DFT-PBE run on B₂AsSb (P3m1, #156), -1.6% isotropic strain within the (0001) plane finished: unit-cell edge length a = 3.495 Å, cell parameter along the c axis = 5.896 Å, crystal density = 5.810 g/cm^3, mean distance to the closest neighbouring atom = 2.120 Å, smallest first-neighbour distance of arsenic = 2.082 Å, maximum first-shell As–neighbour separation r_max = 2.130 Å
DFT-PBE run on HfNb₃Si₄ (Pm, #6), uniaxial [100] strain of -1.2% finished: unit-cell edge length a = 5.039 Å, lattice parameter b = 3.781 Å, cell parameter along the c axis = 6.658 Å, crystal density = 7.456 g/cm^3, mean distance to the closest neighbouring atom = 2.523 Å, smallest first-neighbour distance of hafnium = 2.626 Å
DFT-PBEsol run on Cd₃Zn₃S₅Se (P3m1, #156), uniaxial [112̄0] strain of +3% finished: unit-cell edge length a = 3.967 Å, cell parameter along the c axis = 19.55 Å, crystal density = 4.714 g/cm^3, mean distance to the closest neighbouring atom = 2.382 Å, smallest first-neighbour distance of zinc = 2.308 Å, maximum first-shell Zn–neighbour separation r_max = 2.459 Å
DFT-PBE run on ordered Ga₀.₅Al₀.₅N (P3m1, #156) finished: unit-cell edge length a = 3.174 Å, cell parameter along the c axis = 5.146 Å, crystal density = 4.614 g/cm^3, mean distance to the closest neighbouring atom = 1.923 Å, smallest first-neighbour distance of aluminum = 1.910 Å, maximum first-shell Al–neighbour separation r_max = 1.922 Å
DFT-PBE run on NaNi3B (P6/mmm) finished: unit-cell edge length a = 5.141 Å, cell parameter along the c axis = 5.085 Å
DFT-PBE run on hexagonal TiB₂ finished: unit-cell edge length a = 3.032 Å, cell parameter along the c axis = 3.226 Å, crystal density = 4.492 g/cm^3, mean distance to the closest neighbouring atom = 1.961 Å; vs experimental value: a = 3, c = 3.2 Å (hexagonal), density = 4520 kg/m³ (hexagonal)
DFT-PBEsol run on BaSr₂Ti₃O₉ (P3̄m1, #164), +1.5% isotropic strain within the (0001) plane finished: unit-cell edge length a = 5.632 Å, cell parameter along the c axis = 6.729 Å, crystal density = 5.392 g/cm^3, mean distance to the closest neighbouring atom = 2.130 Å, smallest first-neighbour distance of oxygen = 1.971 Å, maximum first-shell O–neighbour separation r_max = 1.980 Å
DFT-PBEsol run on Ga₂Al₂PSb₃ (Pm, #6) finished: unit-cell edge length a = 6.932 Å, lattice parameter b = 4.211 Å, cell parameter along the c axis = 7.297 Å, crystal density = 4.597 g/cm^3, mean distance to the closest neighbouring atom = 2.519 Å, β (conventional cell) = 90.07 degrees
DFT-PBE run on LiFe₆Ge₃Si (R3m, #160), uniaxial [0001] strain of -2.4% finished: unit-cell edge length a = 5.016 Å, cell parameter along the c axis = 18.88 Å, crystal density = 7.120 g/cm^3, mean distance to the closest neighbouring atom = 2.411 Å, smallest first-neighbour distance of lithium = 2.395 Å, maximum first-shell Li–neighbour separation r_max = 2.397 Å
DFT-PBEsol run on TeSe₅ (P1, #1), uniaxial [001] strain of -3% finished: unit-cell edge length a = 4.081 Å, lattice parameter b = 6.681 Å, cell parameter along the c axis = 6.468 Å, crystal density = 5.745 g/cm^3, mean distance to the closest neighbouring atom = 2.483 Å, smallest first-neighbour distance of selenium = 2.441 Å
DFT (r2SCAN) run on BaCaTi2O6 (P4/mmm), +3% biaxial strain in the (110) plane finished: unit-cell edge length a = 3.957 Å, cell parameter along the c axis = 8.083 Å, crystal density = 4.849 g/cm^3, mean distance to the closest neighbouring atom = 2.130 Å, smallest first-neighbour distance of oxygen = 1.943 Å, maximum first-shell O–neighbour separation r_max = 2.099 Å
rev-vdW-DF2 run on ordered InCl₀.₅I₀.₅ (Amm2, #38) finished: unit-cell edge length a = 4.687 Å, lattice parameter b = 4.676 Å, cell parameter along the c axis = 12.30 Å, crystal density = 4.829 g/cm^3, mean distance to the closest neighbouring atom = 3.017 Å
PBE+U run on Sr₂FeB₆O₁₂ (P1̄, #2) finished: unit-cell edge length a = 6.895 Å, lattice parameter b = 6.963 Å, cell parameter along the c axis = 6.964 Å
DFT-PBE run on V₂FeZn₃ (P6₃/mmc, #194) finished: unit-cell edge length a = 4.825 Å, cell parameter along the c axis = 16.15 Å
DFT-PBEsol run on Fe₃Co₂Ni (P3̄m1, #164) finished: unit-cell edge length a = 3.959 Å, cell parameter along the c axis = 4.851 Å, crystal density = 8.678 g/cm^3, mean distance to the closest neighbouring atom = 2.416 Å
DFT (r2SCAN) run on SrZrO₃ (Pnma, #62), uniaxial [010] strain of -2% finished: unit-cell edge length a = 5.867 Å, lattice parameter b = 8.054 Å, cell parameter along the c axis = 5.835 Å, crystal density = 5.465 g/cm^3, mean distance to the closest neighbouring atom = 2.173 Å, smallest first-neighbour distance of strontium = 2.503 Å; vs experimental value: SrZrO3 (orthorhombic perovskite, Pnma): a = 5.821, b = 8.208, c = 5.801 Å (Pnma setting, powder XRD, on the paper's own axes); unstrained SrZrO3 (Pnma): density = 5.52 g/cm³ (theoretical (X-ray) density, alternative report)
DFT-PBE run on Ag₂Co₂AlGaO₆ (Pmm2, #25), FM ordering finished: unit-cell edge length a = 3.354 Å, lattice parameter b = 3.845 Å, cell parameter along the c axis = 10.88 Å, crystal density = 6.230 g/cm^3, mean distance to the closest neighbouring atom = 2.003 Å
DFT (r2SCAN) run on ZrMo₃N₄ (P3̄m1, #164) finished: unit-cell edge length a = 2.900 Å, cell parameter along the c axis = 11.52 Å, crystal density = 8.614 g/cm^3, mean distance to the closest neighbouring atom = 2.186 Å
DFT-PBEsol run on BeZnSeTe (P3m1) finished: unit-cell edge length a = 3.957 Å, cell parameter along the c axis = 6.580 Å, crystal density = 5.230 g/cm^3, mean distance to the closest neighbouring atom = 2.397 Å, smallest first-neighbour distance of tellurium = 2.431 Å, maximum first-shell Te–neighbour separation r_max = 2.538 Å
DFT-PBEsol run on MnFe2Pd2Ni7 (P4mm), +1% biaxial strain in the (001) plane finished: unit-cell edge length a = 3.634 Å, cell parameter along the c axis = 10.52 Å, crystal density = 9.446 g/cm^3, mean distance to the closest neighbouring atom = 2.491 Å, smallest first-neighbour distance of iron = 2.436 Å, maximum first-shell Fe–neighbour separation r_max = 2.573 Å
DFT-PBEsol run on FePd (P63/mmc) finished: unit-cell edge length a = 2.673 Å, cell parameter along the c axis = 8.560 Å, crystal density = 10.17 g/cm^3, mean distance to the closest neighbouring atom = 2.638 Å, smallest first-neighbour distance of iron = 2.638 Å, maximum first-shell Fe–neighbour separation r_max = 2.673 Å
rev-vdW-DF2 run on MgSnO₂ (P4/nmm, #129) finished: unit-cell edge length a = 3.941 Å, cell parameter along the c axis = 8.966 Å, crystal density = 4.173 g/cm^3, mean distance to the closest neighbouring atom = 2.125 Å
DFT-PBEsol run on AgSbS2 (Pmmm), +1.6% biaxial strain in the (001) plane finished: unit-cell edge length a = 3.564 Å, lattice parameter b = 3.815 Å, cell parameter along the c axis = 7.122 Å, crystal density = 5.038 g/cm^3, mean distance to the closest neighbouring atom = 2.498 Å, smallest first-neighbour distance of antimony = 2.696 Å; vs experimental value: unstrained AgSbS2 (miargyrite, C2/c): density = 5.25 g/cm³ (specific gravity of mineral)
DFT-PBEsol run on GeSb2Te4 (R-3m) finished: unit-cell edge length a = 4.247 Å, cell parameter along the c axis = 38.81 Å, crystal density = 6.793 g/cm^3, mean distance to the closest neighbouring atom = 2.982 Å, smallest first-neighbour distance of tellurium = 2.933 Å, maximum first-shell Te–neighbour separation r_max = 3.244 Å; vs experimental value: a = 4.24, c = 41.125 Å (stable, layered), density = 6.467 g/cm³ (stable, layered, calculated from lattice parameters)
DFT-PBE run on L10 NiFe (P4/mmm, #123), at 5 GPa finished: unit-cell edge length a = 2.494 Å, cell parameter along the c axis = 3.561 Å, crystal density = 8.585 g/cm^3, mean distance to the closest neighbouring atom = 2.494 Å, smallest first-neighbour distance of iron = 2.494 Å, maximum first-shell Fe–neighbour separation r_max = 2.506 Å; vs experimental value: NiFe (tetrataenite, P4/mmm) at ambient pressure: density = 8.275 g/cm³ (calculated from cell); NiFe (tetrataenite, tetraauricupride type, P4/mmm) at ambient pressure: a = 2.533, c = 3.582 Å (primitive tetragonal cell, Z=1)
DFT-PBE run on ordered NiGe₀.₅Si₀.₅ (P2₁, #4) finished: unit-cell edge length a = 4.653 Å, lattice parameter b = 4.552 Å, cell parameter along the c axis = 4.705 Å, crystal density = 7.274 g/cm^3, mean distance to the closest neighbouring atom = 2.376 Å, β (conventional cell) = 91.98 degrees
rVV10 run on Ge₂InSbTe₅ (P3m1, #156) finished: unit-cell edge length a = 4.315 Å, cell parameter along the c axis = 17.59 Å, crystal density = 5.972 g/cm^3, mean distance to the closest neighbouring atom = 2.967 Å, smallest first-neighbour distance of antimony = 3.054 Å, maximum first-shell Sb–neighbour separation r_max = 3.217 Å; vs experimental value: Ge2InSbTe5 (trigonal, P-3m1): density = 6.4356 g/cm³ (X-ray density from lattice parameters)
DFT-PBEsol run on ordered Si₂.₅Ge₀.₅C₂ (P3m1, #156), at 8 GPa finished: unit-cell edge length a = 3.014 Å, cell parameter along the c axis = 14.47 Å, crystal density = 3.808 g/cm^3, mean distance to the closest neighbouring atom = 1.911 Å, smallest first-neighbour distance of carbon = 1.847 Å, maximum first-shell C–neighbour separation r_max = 1.890 Å
DFT-PBEsol run on Cs2TiCl6 (Fm-3m), at 4.5 GPa finished: unit-cell edge length a = 9.539 Å, crystal density = 4.028 g/cm^3, mean distance to the closest neighbouring atom = 2.554 Å, smallest first-neighbour distance of chlorine = 2.320 Å, maximum first-shell Cl–neighbour separation r_max = 2.320 Å, (V − V_0)/V_0 = -17.66 %; vs experimental value: Cs2TiCl6 (Fm-3m) at ambient pressure: a = 10.24 Å, density = 3.28 g/cm³ (298 K)
DFT-PBE run on HfZrTi2O8 (I-4), +1.5% biaxial strain in the (001) plane finished: unit-cell edge length a = 5.059 Å, cell parameter along the c axis = 10.41 Å, crystal density = 6.150 g/cm^3, mean distance to the closest neighbouring atom = 1.921 Å, smallest first-neighbour distance of hafnium = 2.172 Å, maximum first-shell Hf–neighbour separation r_max = 2.257 Å
DFT-PBE run on Mo₂Ru₃ (R3̄m, #166), -2% isotropic strain within the (101̄0) plane finished: unit-cell edge length a = 2.771 Å, cell parameter along the c axis = 32.98 Å, crystal density = 11.47 g/cm^3, mean distance to the closest neighbouring atom = 2.691 Å, smallest first-neighbour distance of ruthenium = 2.691 Å, maximum first-shell Ru–neighbour separation r_max = 2.771 Å
DFT-PBE run on Co₄Pd₈PbSb₃ (Pmm2, #25) finished: unit-cell edge length a = 5.741 Å, lattice parameter b = 9.104 Å, cell parameter along the c axis = 4.876 Å